compound; symmetry; system; functional; result; measured
MoSnTi2; P4_2/mmc; -; PBEsol; "density of states within about 0.4 eV of the Fermi energy 1.264 states/eV per atom; highest Γ-point phonon frequency of the simulation cell 301.8 cm^-1"; -
Cr2MoN4V; P-6m2; (0001) in-plane biaxial strain of -1.5%; r2SCAN+rVV10; average volume per atom 8.4 Å3/atom; -
ReS8TaW2; Cm; ε = +2% along [001], all other strain components zero; r2SCAN+D3(BJ); "density of states within about 0.4 eV of the Fermi energy 0.326 states/eV per atom; E_strain 4.868 meV per atom; σ (uniaxial, tension positive) 4.255 GPa"; -
SeSn; I4/mmm; at the lattice parameters of PbSe; HSE06; "calculated E_g (direct) 1.333 eV; median of the optical transition energies 2.776 eV"; unstrained SeSn (orthorhombic (GeS-type, Pnma)): smallest direct gap = 1.07 eV (single crystal, 20 K, photoreflectance)